Crystal	Space group	System	Functional	Remark	Electron work function [eV]	observed
MoReS4	C2/m	sheet, 2 layers	PBE+D3(BJ)	-	4.36	-
WNbSi₄	C2/m	(100) surface plane, 8.0 Å film	LDA	-	4.43	-
MoTaSe₄	-	Nb substituting for Ta in a sheet, 25% Nb	revPBE	-	5.33	-
VWO₄	Cmmm	(010) surface plane, 6.7 Å film	PBE	-	5.64	-
1T-TiSe2	P-3m1	sheet, 2 layers	vdW-DF	-	5.39	-
NiRuGe₂	P2₁	(001) surface plane, 14.2 Å film	PBE	-	4.45	-
AlAg	P6̄m2	(112̄0) surface plane, 8.9 Å film	r2SCAN	-	4.14	-
δ′-niobium(III) nitride	-	(101̄0) surface plane, 10.3 Å film	AM05	-	3.70	NbN (phase not stated): work function 3.92 eV
FeSe	P4/nmm	sheet, 3 layers	LDA	doubtful	4.59	FeSe (P4/nmm): work function 5.05 eV (on the (001) face, by laser photoemission, on a cleaved crystal)
FeMn₃Te₄	P3̄m1	(101̄0) surface plane, 7.1 Å film	PBEsol	-	4.54	-
SnSi2C3	Imm2	sheet, 2 layers	LDA	doubtful	5.10	-
Sn₄Cu₃Au	P3̄m1	(101̄0) surface plane, 7.4 Å film	PBE	-	4.18	-
Hg₃Li	-	(0001) slab, about 7 Å thick	PBEsol	-	4.11	-
Ni₂CaSi	P6₃/mmc	(101̄0) surface plane, 6.8 Å film	LDA	-	3.71	-
AlCu	R-3m	(11-20) surface, 9.6 Å film	LDA	-	4.29	-
GaIn₂AsSb₂	Imm2	(010) surface plane, 13.5 Å film	PBE	-	4.49	-